Sc12MnCoTe4 (P-62m) / MACE-MPA-0 (machine-learned potential) (remark: without LO-TO splitting) / highest phonon wavenumber at q = 0 (without LO–TO splitting): 231 cm⁻¹
BiSbO4 (bismuth antimonate) (Cmmm, no. 65), under an applied pressure of 8 GPa / GGA-PBEsol (remark: without LO-TO splitting) / highest phonon wavenumber at q = 0 (without LO–TO splitting): 738 cm⁻¹ [measured: BiSbO4 (C2/c) at ambient pressure: highest zone-centre phonon 783 cm⁻¹ (powder, Raman)]
Sn3ZnS2Se2 (I4/mmm, no. 139) / PET-MAD-S 1.6 (machine-learned potential) (remark: without LO-TO splitting) / highest phonon wavenumber at q = 0 (without LO–TO splitting): 157 cm⁻¹
HfSiTe (hafnium silicon telluride) (P4/nmm, no. 129) / vdW-DF-cx (remark: without LO-TO splitting) / highest phonon wavenumber at q = 0 (without LO–TO splitting): 328 cm⁻¹
HfZrN (Cmmm, no. 65), -2% uniaxial strain parallel to [010] / PET-OMat-S (machine-learned potential) (remark: without LO-TO splitting) / highest phonon wavenumber at q = 0 (without LO–TO splitting): 519 cm⁻¹
WTi3O8 (C222, no. 21) / SevenNet-0 (machine-learned potential) (remark: without LO-TO splitting) / highest phonon wavenumber at q = 0 (without LO–TO splitting): 672 cm⁻¹
In2PSb (P3m1, no. 156) / SevenNet-l3i5 (machine-learned potential) (remark: without LO-TO splitting) / highest phonon wavenumber at q = 0 (without LO–TO splitting): 298 cm⁻¹
δ-TiH2 (Fm-3m) / r²SCAN (remark: without LO-TO splitting) / highest phonon wavenumber at q = 0 (without LO–TO splitting): 1322 cm⁻¹
LiMg (P-6m2, no. 187), +1.5% (10-10) biaxial strain, out-of-plane dimension fixed / CHGNet 0.3.0 (machine-learned potential) (remark: without LO-TO splitting) / highest phonon wavenumber at q = 0 (without LO–TO splitting): 252 cm⁻¹
CaSnO2 (R3m, no. 160) / GGA-PBE (remark: without LO-TO splitting) / highest phonon wavenumber at q = 0 (without LO–TO splitting): 448 cm⁻¹
NiSi (Pmmn), +2.4% uniaxial strain along [010] / GGA-PBEsol (remark: without LO-TO splitting) / highest phonon wavenumber at q = 0 (without LO–TO splitting): 413 cm⁻¹ [measured: NiSi (Pnma): highest zone-centre phonon 398 cm⁻¹ (film, Raman scattering at room temperature)]
TiSiO4 (titanium orthosilicate) (P2, no. 3), +1.5% uniaxial strain parallel to [001] / rigid-ion Morse (force field) (remark: without LO-TO splitting) / highest phonon wavenumber at q = 0 (without LO–TO splitting): 1027 cm⁻¹
SnGeO4 (F-43m, no. 216) / rigid-ion Morse (force field) (remark: without LO-TO splitting) / highest phonon wavenumber at q = 0 (without LO–TO splitting): 1013 cm⁻¹
Li2ReMoO6 (R-3, no. 148) / MACE-MPA-0 (machine-learned potential) (remark: without LO-TO splitting) / highest phonon wavenumber at q = 0 (without LO–TO splitting): 672 cm⁻¹
Sn3HgSe4 (R-3m, no. 166) / MACE-MPA-0 (machine-learned potential) (remark: without LO-TO splitting) / highest phonon wavenumber at q = 0 (without LO–TO splitting): 143 cm⁻¹
HfZrSe4 (I-4m2, no. 119), +3% uniaxial strain parallel to [001] / GGA-PBE (remark: without LO-TO splitting) / highest phonon wavenumber at q = 0 (without LO–TO splitting): 198 cm⁻¹
La2AgCuGe4 (P-4m2, no. 115) / MACE-MPA-0 (machine-learned potential) (remark: without LO-TO splitting) / highest phonon wavenumber at q = 0 (without LO–TO splitting): 180 cm⁻¹
WTiSSe3 (P3m1, no. 156) / GFN1-xTB (tight binding) (remark: without LO-TO splitting) / highest phonon wavenumber at q = 0 (without LO–TO splitting): 403 cm⁻¹
BaCaSn2O6 (P4/mmm, no. 123) / MACE-MPA-0+D3(BJ) (machine-learned potential) (remark: without LO-TO splitting) / highest phonon wavenumber at q = 0 (without LO–TO splitting): 774 cm⁻¹
B3PAs2 (Imm2), +1.6% biaxial strain in the (100) plane / PET-MAD-S 1.6 (machine-learned potential) (remark: without LO-TO splitting) / highest phonon wavenumber at q = 0 (without LO–TO splitting): 726 cm⁻¹
MnSe (manganese selenide) (P6_3/mmc, no. 194) / GGA-PBEsol (remark: without LO-TO splitting) / highest phonon wavenumber at q = 0 (without LO–TO splitting): 194 cm⁻¹
AgBP2S6, 2D form, biaxial in-plane strain ε = +1.5% / MACE-MPA-0 (machine-learned potential) (remark: without LO-TO splitting) / highest phonon wavenumber at q = 0 (without LO–TO splitting): 633 cm⁻¹
half-Heusler MnNiSb (F-43m, no. 216) / MACE-MPA-0 (machine-learned potential) (remark: without LO-TO splitting) / highest phonon wavenumber at q = 0 (without LO–TO splitting): 225 cm⁻¹
SrSc2Si2 (P4mm, no. 99) / PET-OMAD-S+D3(BJ) (machine-learned potential) (remark: without LO-TO splitting) / highest phonon wavenumber at q = 0 (without LO–TO splitting): 378 cm⁻¹
MgSnZn2O4 (Pm, no. 6) / MACE-MPA-0 (machine-learned potential) (remark: without LO-TO splitting) / highest phonon wavenumber at q = 0 (without LO–TO splitting): 504 cm⁻¹
CoMn3B2 (Fmm2, no. 42) / MACE-MPA-0 (machine-learned potential) (remark: without LO-TO splitting) / highest phonon wavenumber at q = 0 (without LO–TO splitting): 468 cm⁻¹
zircon-type scandium phosphate (I4_1/amd, no. 141), -1.5% uniaxial strain parallel to [110] / GGA-PBEsol (remark: without LO-TO splitting) / highest phonon wavenumber at q = 0 (without LO–TO splitting): 1057 cm⁻¹
InGaS2, 2D form, biaxial in-plane strain ε = -0.5% / r²SCAN (remark: without LO-TO splitting) / highest phonon wavenumber at q = 0 (without LO–TO splitting): 338 cm⁻¹
CoPd5Ge2Si (Pm, no. 6) / MACE-MPA-0 (machine-learned potential) (remark: without LO-TO splitting) / highest phonon wavenumber at q = 0 (without LO–TO splitting): 333 cm⁻¹
MgW (Cmmm), -1.5% biaxial strain in the (001) plane / PET-OMAD-S (machine-learned potential) (remark: without LO-TO splitting) / highest phonon wavenumber at q = 0 (without LO–TO splitting): 292 cm⁻¹
Cd2SSe (P-6m2, no. 187), under biaxial strain of -1.2% in the (0001) plane / SevenNet-0 (machine-learned potential) (remark: without LO-TO splitting) / highest phonon wavenumber at q = 0 (without LO–TO splitting): 220 cm⁻¹
C (carbon), 2D form / GGA-PBE (remark: without LO-TO splitting) / highest phonon wavenumber at q = 0 (without LO–TO splitting): 1573 cm⁻¹